HfWN2 in P-6 by PBEsol -> a 5.217 angstrom, c lattice constant 5.808 angstrom, density ρ 14.21 g/cm³, mean NN distance 2.057 angstrom, Hf–neighbour distance averaged over the 6 closest atoms 2.192 angstrom
Ga2AlP3 in C2/m, C substituting for P (next to 2 Al, 1 Ga and 1 P), 8.33% C by PBE -> a 19.87 angstrom, lattice constant b 3.794 angstrom, c lattice constant 6.815 angstrom, mean distance between the dopant and its 4 nearest neighbours 2.006 angstrom, relative change in volume per atom -4.554 %
D023 HfAl3 in I4/mmm, Nb substituting for Hf, 12.5% Nb by r2SCAN -> a 3.960 angstrom, c lattice constant 17.02 angstrom, mean distance between the dopant and its 12 nearest neighbours 2.854 angstrom, relative change in volume per atom -0.898 %
Si3GeO8 in C2 by PBEsol -> a 7.102 angstrom, lattice constant b 7.097 angstrom, c lattice constant 6.999 angstrom
KLaTi2O6 in Amm2, P substituting for O (site 3 of 3), 1 in 18 by PBE -> a 8.754 angstrom, lattice constant b 5.551 angstrom, c lattice constant 5.571 angstrom, mean distance between the dopant and its 2 nearest neighbours 2.432 angstrom, relative change in volume per atom 10.07 %
HgZn7S6Te2 in P3m1 by PBEsol -> a 3.950 angstrom, c lattice constant 26.03 angstrom
Al2Cu in P-3m1, Fe substituting for Cu, 1 in 9 by r2SCAN -> a 2.814 angstrom, c lattice constant 6.215 angstrom, mean distance between the dopant and its 12 nearest neighbours 2.686 angstrom, relative change in volume per atom -0.444 %
HfFe2 in Fd-3m by PBEsol -> a 6.886 angstrom [expt.: a = 7.02 Å]
Al2NP in R3m by PBE -> a 3.483 angstrom, c lattice constant 17.48 angstrom
NbWN2I2 in Cm by PBE+D3(BJ) -> a 11.94 angstrom, lattice constant b 3.256 angstrom, c lattice constant 5.632 angstrom, density ρ 8.558 g/cm³, mean NN distance 2.308 angstrom, angle between the a and c axes of the conventional cell 98.19 deg
InAlP2 in I-4m2 by PBE -> a 8.108 angstrom, c lattice constant 11.45 angstrom
HfVN2 in P3m1, under +2.4% of biaxial strain in the (0001) plane by PBEsol -> a 3.004 angstrom, c lattice constant 5.232 angstrom
Fe5PtNi4 in Pmmm, Co substituting for Ni (next to 8 Fe, 3 Ni and 1 Pt), 25% Co by PBE -> a 2.591 angstrom, lattice constant b 3.565 angstrom, c lattice constant 12.91 angstrom, mean distance between the dopant and its 12 nearest neighbours 2.553 angstrom, relative change in volume per atom 0.043 %
Al6PAs2Sb3 in P3m1, Si substituting for Sb (site 3 of 3), 1 in 12 by r2SCAN -> a 4.141 angstrom, c lattice constant 20.47 angstrom, mean distance between the dopant and its 4 nearest neighbours 2.424 angstrom, relative change in volume per atom -1.217 %
Na2Al2SiGe in P4mm by PBE -> a 4.166 angstrom, c lattice constant 7.398 angstrom
TaVN2 in P-6, Nb substituting for Ta (site 1 of 3), 11.1% Nb by r2SCAN -> a 5.067 angstrom, c lattice constant 5.665 angstrom, mean distance between the dopant and its 6 nearest neighbours 2.165 angstrom, relative change in volume per atom -0.065 %
WMoO6 in P4mm, vanadium substituting for W, 1 in 4 by r2SCAN -> a 5.265 angstrom, c lattice constant 4.042 angstrom, relative change in volume per atom -0.458 %
alpha-cristobalite SiO2 in P41212, Ga substituting for Si, 1 in 8 by PBE -> a 5.183 angstrom, c lattice constant 7.162 angstrom, mean distance between the dopant and its 4 nearest neighbours 1.833 angstrom, relative change in volume per atom 4.321 %
HfNiGeSi in P21/m by PBEsol -> a 5.517 angstrom, lattice constant b 3.673 angstrom, c lattice constant 6.402 angstrom, density ρ 8.650 g/cm³, mean NN distance 2.421 angstrom, angle between the a and c axes of the conventional cell 90.02 deg
SnGeSi14 in P-4m2 by r2SCAN -> a 7.813 angstrom, c lattice constant 5.512 angstrom
RuCuAl4 in P4/mmm by PBEsol -> a 4.270 angstrom, c lattice constant 5.391 angstrom
ZnAl2O4 in I41/amd, Sn substituting for Al, 1 in 8 by PBEsol -> a 5.830 angstrom, c lattice constant 8.229 angstrom, mean distance between the dopant and its 6 nearest neighbours 2.154 angstrom, relative change in volume per atom 5.306 %
ZrCuSi2 in P4/nmm by PBEsol -> a 3.677 angstrom, c lattice constant 8.938 angstrom, density ρ 5.796 g/cm³, mean NN distance 2.528 angstrom, closest atom–atom distance 2.390 angstrom
CaCuH3 in Pm-3m, Ga substituting for Cu, 1 in 8 by PBEsol -> a 3.617 angstrom, mean distance between the dopant and its 6 nearest neighbours 1.985 angstrom, relative change in volume per atom 4.218 %
MnFeNi in P3m1 by r2SCAN -> a 2.434 angstrom, c lattice constant 6.002 angstrom
CdHgSe2 in P-4m2 by PBEsol -> a 4.327 angstrom, c lattice constant 6.101 angstrom
MoP in P-6m2, S substituting for P, 5.56% S by PBE -> a 3.242 angstrom, c lattice constant 3.189 angstrom, mean distance between the dopant and its 6 nearest neighbours 2.456 angstrom, relative change in volume per atom 0.016 %
Mg2BeCd2Te5 in R3m, As substituting for Te (site 2 of 5), 6.67% As by PBE -> a 4.462 angstrom, c lattice constant 56.04 angstrom, mean distance between the dopant and its 4 nearest neighbours 2.611 angstrom, relative change in volume per atom -1.762 %
Sn5Ge11 in Pm by r2SCAN -> a 7.299 angstrom, lattice constant b 4.213 angstrom, c lattice constant 13.83 angstrom, density ρ 5.438 g/cm³, mean NN distance 2.520 angstrom, angle between the a and c axes of the conventional cell 90.05 deg
IrCu3Al8 in C222, Zn substituting for Al (next to 11 Al, 2 Cu and 2 Ir), 12.5% Zn by PBE -> a 4.926 angstrom, lattice constant b 8.607 angstrom, c lattice constant 8.625 angstrom, mean distance between the dopant and its 15 nearest neighbours 2.962 angstrom, relative change in volume per atom 0.003 %
Mg3MnO4 in Pm-3m by PBEsol -> a 4.262 angstrom
HfZrCN in R3m by PBE -> a 3.269 angstrom, c lattice constant 16.04 angstrom